{"formula": "rutile-type MgH2", "xc": "AM05", "calculated least direct gap [eV]": 4.37}
{"formula": "Sc5Ga3", "sg": "P63/mcm", "xc": "RPBE", "magnetic moment [μB per atom]": 0.00}
{"formula": "CaZn2P2", "sg": "P-3m1", "case": "on the r2SCAN structure", "xc": "B3LYP", "calculated least direct gap [eV]": 2.20}
{"formula": "fluorite CdF2", "sg": "Fm-3m, no. 225", "case": "using the r²SCAN-relaxed structure", "xc": "RPA", "cohesive energy [eV per atom]": 3.19, "expt.": "cohesive energy 3.32 eV per atom (heats of formation)"}
{"formula": "rock-salt PbSe", "sg": "Fm-3m, no. 225", "xc": "B3LYP", "elastic constant C33 [GPa]": 105, "elastic constant C44 [GPa]": 19.5, "elastic constant C66 [GPa]": 19.5, "expt.": "C44 16.42 GPa (rock salt, 195.8 K)"}
{"formula": "marcasite-type RuSb2", "sg": "Pnnm, no. 58", "xc": "OFR2", "volume [Å³ per atom]": 21.1, "expt.": "volume 21.05 Å³/atom (diffraction)"}
{"formula": "pyrite-type NiSe2", "sg": "Pa-3, no. 205", "xc": "B3LYP", "lattice constant a [Å]": 6.213, "expt.": "a = 5.96 Å (pyrite)"}
{"formula": "Sr5Nb4O15", "sg": "P-3c1", "xc": "r2SCAN0", "static dielectric constant": 56.6, "expt.": "static permittivity 40 (polycrystal, 93% dense, microwave resonator)"}
{"formula": "rhombohedral Th3N4", "sg": "R-3m, no. 166", "xc": "MACE-MPA-0 (a learned potential that was trained on PBE), at its own relaxed structure and not DFT's", "volume [Å³ per atom]": 17.1, "expt.": "volume 16.94 Å³/atom (diffraction)"}
{"formula": "CrS", "sg": "C2/c", "xc": "BEEF-vdW", "volume [Å³ per atom]": 16.2, "expt.": "CrS (P63/mmc): volume 14.81 Å³/atom (diffraction)"}
{"formula": "karelianite (V2O3)", "xc": "r2SCAN+D4", "calculated band gap [eV]": 0.00, "expt.": "V2O3 (phase not stated): band gap 0.66 eV (low-temperature insulating phase)"}
{"formula": "NaGe3P3", "sg": "Pmc21", "xc": "HSE06+D3", "formation energy [eV per atom]": -0.20}